Calculated properties

At the DFT-HSE06 level, orthorhombic nickel(II) telluride in Cmcm shows a calculated VBM–CBM gap of 0.00 eV. According to vdW-DF-cx, tetragonal Ti₄Nb₄SeS₃ in I4mm has a calculated VBM–CBM gap of 0.00 eV. According to MN15, t-hafnium oxide has a calculated VBM–CBM gap of 7.83 eV. In experiments on HfO2 (monoclinic, P21/c), the band gap is 5.7 eV. According to DFT-PBEsol, trigonal TeP₂O₆F₂ in P-3 (+1% biaxial (0001) strain at constant perpendicular cell length) has a calculated VBM–CBM gap of 3.79 eV. According to PBEsol+DMFT, ferroelectric lithium niobate (+2% biaxial (0001) strain at constant perpendicular cell length) has a calculated VBM–CBM gap of 4.75 eV. As measured, unstrained LiNbO3 (R3c) has a band gap of 4.09 eV (UV absorption edge). At the GLLB-SC level, trigonal SrMg₂PAs in P3m1 (cell parameters taken from CaMg₂PAs) shows a calculated VBM–CBM gap of 2.54 eV. At the DFT (LDA) level, AlLa2 in P4/mmm shows a calculated VBM–CBM gap of 0.00 eV. According to TASK, α-NaFeO2-type SrHfN₂ (ε_biax = +1% in the (0001) plane) has a calculated VBM–CBM gap of 1.30 eV. At the HSEsol level, BaAuSn in P63/mmc (+1.5% biaxial strain in the (11-20) plane, other dimensions held) shows a calculated VBM–CBM gap of 0.00 eV. According to HSE03, orthorhombic NbPd₂ in Immm has a calculated VBM–CBM gap of 0.00 eV. According to OFR2, hexagonal InScAu₂Si₂ in P-6m2 has a calculated VBM–CBM gap of 0.00 eV. At the HSE03 level, orthorhombic ScCoIr₂B₂ in Cccm (ε_biax = -2% in the (010) plane) shows a calculated VBM–CBM gap of 0.00 eV.